| Formula | Symmetry | System | Method | Result | measured |
|---|---|---|---|---|---|
| BaIr2Sb2 | I4/mmm, #139 | - | DFT-LDA | lowest q = 0 optical phonon frequency ν_opt (minus sign if imaginary) 72.72 cm-1 | - |
| Ir2Si | Fm-3m | - | PET-OMat-S (machine-learned potential) | lowest q = 0 optical phonon frequency ν_opt (minus sign if imaginary) 135.9 cm-1 | - |
| ordered Cd0.4Hg0.4Zn0.2Se | R3m, #160 | +1.2% biaxial strain in the (10-10) plane | r²SCAN | lowest q = 0 optical phonon frequency ν_opt (minus sign if imaginary) 18.25 cm-1 | - |
| LaPtGe3 | I4mm, #107 | +3% uniaxial strain along [001], other dimensions held | MACE-MPA-0 (machine-learned potential) | lowest q = 0 optical phonon frequency ν_opt (minus sign if imaginary) 66.11 cm-1 | - |
| ordered Mg0.5Hg0.5SnP2 | I-4, #82 | +0.8% uniaxial strain along [001] | r²SCAN | lowest q = 0 optical phonon frequency ν_opt (minus sign if imaginary) 52.75 cm-1 | - |
| plattnerite (PbO2) | - | +1.5% uniaxial strain along [100], other dimensions held | SOGGA | lowest q = 0 optical phonon frequency ν_opt (minus sign if imaginary) 26.51 cm-1 | - |
| δ-Pd2Al3 | P-3m1 | - | HSE | lowest q = 0 optical phonon frequency ν_opt (minus sign if imaginary) 148.3 cm-1 | - |
| ZnS | P3m1, #156 | +0.8% biaxial strain in the (0001) plane | r²SCAN | lowest q = 0 optical phonon frequency ν_opt (minus sign if imaginary) 34.05 cm-1; direction-averaged optical dielectric constant 5.405; direction-averaged n(0) 2.325; birefringence n∥ − n⊥ relative to the optic axis -0.001 | unstrained ZnS (F-43m): refractive index = 2.37 (at 589 nm); unstrained ZnS (phase not stated): electronic permittivity = 5.14 (298 K); unstrained ZnS (wurtzite, P63mc): size of the birefringence = 0.02 |
| AlBP2 | R3m, #160 | at 6 GPa | PET-OMat-S+D3(BJ) (machine-learned potential) | lowest q = 0 optical phonon frequency ν_opt (minus sign if imaginary) 144.6 cm-1 | - |
| W5Al | P4/mmm, #123 | on the lattice of Cr5Al | GGA-PBEsol | lowest q = 0 optical phonon frequency ν_opt (minus sign if imaginary) 107.3 cm-1 | - |
| BaFe2C2 | I4/mmm, #139 | - | PET-OMat-S (machine-learned potential) | lowest q = 0 optical phonon frequency ν_opt (minus sign if imaginary) 85.69 cm-1 | - |
| ordered Sc0.75In0.25N | Pmmm, #47 | -2.4% biaxial strain in the (010) plane | r²SCAN | lowest q = 0 optical phonon frequency ν_opt (minus sign if imaginary) 151.5 cm-1 | - |
| TaC | P-62m | on the lattice of TaN | HSE | lowest q = 0 optical phonon frequency ν_opt (minus sign if imaginary) 109.8 cm-1 | - |
| delta-TaNO | - | - | GGA-PBEsol | lowest q = 0 optical phonon frequency ν_opt (minus sign if imaginary) 99.31 cm-1 | - |
| Ca2HgCuP2 | P-6m2, #187 | - | HSE | lowest q = 0 optical phonon frequency ν_opt (minus sign if imaginary) -150.2 cm-1 | - |
| GaAl3P3Sb | Pmm2 | - | GGA-PBEsol | lowest q = 0 optical phonon frequency ν_opt (minus sign if imaginary) 63.14 cm-1 | - |